Calculated properties

Cd<sub>5</sub>HgTe<sub>6</sub> (P1, triclinic), Sb-for-Te substitution (SbTe) (site 3 of 3), 1 in every 18 substituted
functional: DFT-HSE06
calculated widest gap near the Fermi level: 1.036 eV
calculated gap between filled and empty levels: 0.000 eV

Mn2FeCo (Pmm2), Cu substituting for Fe, 1 in 8
functional: OFR2
density of states within about 0.4 eV of the Fermi level: 1.203 states/eV per atom

Hf3PtS8 (P2/m)
functional: MACE-MPA-0+D3(BJ) (machine-learned potential)
formation energy: -1.33 eV per atom

ordered Hf<sub>0.25</sub>Zr<sub>0.25</sub>Ti<sub>0.5</sub>S<sub>2</sub> (C2/m, monoclinic), nanosheet, 2 monolayers
functional: HISS
calculated smallest direct gap: 1.605 eV
hole mass (harmonic mean over directions): 0.244 m_e

MgSc<sub>4</sub>PdCu<sub>2</sub> (R-3m, rhombohedral), In-for-Pd substitution (InPd), 1 in every 4 substituted
functional: DFT-r2SCAN
lattice constant a: 4.737 Å
lattice constant c: 23.34 Å
mean distance from the doped site to its 8 nearest neighbours: 2.951 Å
change in volume per atom: 1.768 %

MoPtNi<sub>4</sub> (F-43m, cubic), neutral antisite Mo on the Ni sublattice (MoNi), 24 atoms per supercell, pure elements as reference
functional: MS0
remark: doubtful: it includes the strain energy of another functional's geometry
formation energy: 0.62 eV

(100) Rb<sub>3</sub>AuI<sub>2</sub> surface (I4/mmm, tetragonal), 10.2 Å thick layer
functional: SOGGA
ionization potential: 4.81 eV

ordered AgInS<sub>0.5</sub>Te<sub>1.5</sub> (C2, monoclinic), O-for-S substitution (OS), 1 in every 4 substituted
functional: DFT-r2SCAN
lattice constant a: 13.60 Å
lattice constant b: 6.401 Å
lattice constant c: 6.272 Å
mean distance from the doped site to its 4 nearest neighbours: 2.242 Å
change in volume per atom: -2.627 %

K2SCl6 (C2/m), Bi substituting for S, 1 in 4
functional: DFT-r2SCAN
lattice constant a: 12.18 Å
lattice constant b: 6.906 Å
lattice constant c: 6.910 Å
mean distance from the doped site to its 6 nearest neighbours: 2.600 Å
change in volume per atom: 4.167 %

Sc<sub>2</sub>HfNiCu<sub>2</sub>Al<sub>3</sub> (Cm, monoclinic), neutral vacancy on the Sc sublattice (VSc), 27 atoms per supercell, pure elements as reference
functional: DFT-PBEsol
formation energy: 3.22 eV

Ra2ScCuO4 (P4/mmm), Sn substituting for Sc, 1 in 4
functional: DFT-r2SCAN
substitution energy: 6.51 eV

(110) PtIn<sub>5</sub> surface (I4/mcm, tetragonal), 10.5 Å thick layer
functional: HISS
remark: doubtful: it includes the strain energy of another functional's geometry
surface energy: 0.64 J/m²

ordered Ba<sub>0.5</sub>Sr<sub>0.5</sub>Cd<sub>1.5</sub>Hg<sub>0.5</sub> (R3m, rhombohedral)
functional: PET-OMAD-S (machine-learned potential)
shear modulus (Hill average): 17.14 GPa
Young's modulus (Hill average): 44.08 GPa
highest zone-centre vibration of the computed cell: 131.0 cm⁻¹
energy of mixing from BaSrHg4 and BaSrCd4 in the F-43m structure: -9.248 meV/atom
Poisson's ratio (Hill average): 0.286
longitudinal speed of sound in a polycrystal: 2.733 km/s

(110) Ti<sub>4</sub>FePd<sub>3</sub> surface (P4/mmm, tetragonal), 10.0 Å thick layer
functional: DFT-r2SCAN
mean distance to the nearest neighbour: 2.586 Å
distance between the film's outermost nuclei: 8.592 Å
shortest distance between two atoms: 2.347 Å

CrN (I4/mmm, tetragonal), Ti-for-Cr substitution (TiCr), 1 in every 16 substituted
functional: DFT-r2SCAN
remark: doubtful
substitution energy: -2.05 eV

(10-11) Sn<sub>4</sub>SbP<sub>2</sub> surface (R-3m, rhombohedral), 3.5 Å thick layer
functional: optB88-vdW
density of states within about 0.2 eV of the Fermi level: 0.490 states/eV per atom

Sr<sub>2</sub>SnO<sub>4</sub> (Cmce, orthorhombic), Rh-for-Sn substitution (RhSn), 1 in every 4 substituted
functional: DFT-HSE06
calculated widest gap near the Fermi level: 1.784 eV
calculated gap between filled and empty levels: 1.784 eV
net spin moment of the cell: 1 μB
largest spin moment on one atom: 0.628 μB
experimental value: undoped Sr2SnO4 (Cmce): optical gap 4.6 eV (roughly, at an unstated temperature, by optical absorption)

(100) Sr<sub>6</sub>MgAg surface (I4/mmm, tetragonal), 8.6 Å thick layer
functional: BLYP
density of states within about 0.2 eV of the Fermi level: 0.919 states/eV per atom

Ba2SrIn2As4 (C2/m), (010) surface, 6.5 Å film
functional: DFT-r2SCAN
ionization potential: 3.35 eV

NbRuNiAl (I-4m2), (100) surface, 4.0 Å film
functional: r²SCAN+rVV10
work function: 4.03 eV

La8Ir3Te4Se (R-3m), neutral La vacancy (next to 3 Ir and 3 Te), 32-atom cell, from the pure elements
functional: PET-OMAD-S (machine-learned potential)
formation energy: 3.90 eV

Sc4ZrNi5 (P4/mmm), (101) surface, 9.2 Å film
functional: DFT-r2SCAN
mean distance to the nearest neighbour: 2.591 Å
distance between the film's outermost nuclei: 8.125 Å
shortest distance between two atoms: 2.483 Å

SrCa3Ir2Au2In8 (Cm)
functional: HISS
density of states within about 0.4 eV of the Fermi level: 0.359 states/eV per atom

(110) MoCoGa surface (F-43m, cubic), 11.8 Å thick layer
functional: mBEEF
remark: doubtful: it includes the strain energy of another functional's geometry
surface energy: 2.65 J/m²

CdHg2Zn3Te6 (P31m)
functional: DFT-PBEsol
remark: doubtful: the gap is so narrow that the bands may be inverted
mean electron effective mass: 0.03 electron masses

Ir<sub>3</sub>PtGa<sub>4</sub> (P4/mmm, tetragonal)
functional: DFT-PBEsol
lowest optical phonon at the zone centre (negative if imaginary): 27.56 cm⁻¹

B1 CdO
functional: LDA+U+SOC
density of states within about 0.4 eV of the Fermi level: 0.272 states/eV per atom

(11-20) RuTlF<sub>6</sub> surface (R-3m, rhombohedral), 11.5 Å thick layer
functional: DFT-PBEsol
mean distance to the nearest neighbour: 1.991 Å
distance between the film's outermost nuclei: 10.38 Å
shortest distance between two atoms: 1.849 Å

CaSi2O5 (P-1), B substituting for Si (site 2 of 5), 1 in 8
functional: HISS
calculated gap between filled and empty levels: 4.192 eV
net spin moment of the cell: 1 μB
largest spin moment on one atom: 0.710 μB

MgY4Te5 (I4/m)
functional: mBEEF
density of states within about 0.2 eV of the Fermi level: 0.568 states/eV per atom

Ti2Nb3Ru5 (C2/m)
functional: DFT-HSE06
calculated band gap: 0.00 eV

Cu2CdO4 (I41/a)
functional: DD-RSH-CAM
calculated widest gap near the Fermi level: 2.605 eV
calculated gap between filled and empty levels: 2.605 eV